First-principles data

At the MACE-MPA-0 (machine-learned potential) level, Cd2Ga2O5 (No. 160) shows an atomic volume of 13 Å^3/atom.
At the rev-vdW-DF2 level, TiSn3S4Se4 (Pm) (-3% uniaxial strain along [010]) shows an atomic volume of 24 Å^3/atom.
According to DFT-HSE06, MgCd3S2TeSe (No. 6) (same cell size and shape as MgZn3S2TeSe) has a computed E_gap of 1.9 eV.
At the MACE-MPA-0 (machine-learned potential) level, ordered Sn1.5Ge3.5C3 (No. 160) shows a bulk modulus of 93 GPa.
At the DFT-HSE06 level, Hf2Ti2MoIr3 (No. 119) shows a computed E_gap of 0.0 eV.
At the GLLB-SC level, NaHSe (No. 11) (shear strain of +1.5% between the [001] and [010] directions) shows a CBM effective mass of 0.35 m0.
At the DFT-PBEsol level, Mn2P2O7 (No. 14) shows an atomic volume of 11 Å^3/atom. Experimentally, Mn2P2O7 (C2/m) has a volume of 11.45 Å³/atom (diffraction).
According to PET-OMat-S (machine-learned potential), V2Fe2PtNi3 (I4mm) (on the lattice of Mn2Fe2PtNi3) has an elastic constant C44 of 119.7 GPa, a Voigt-Reuss-Hill Poisson ratio ν_VRH of 0.327, a polycrystalline longitudinal sound velocity of 5.395 km/s, a shear sound speed (polycrystalline) of 2.736 km/s and a Debye temperature derived from elastic moduli of 394.2 K.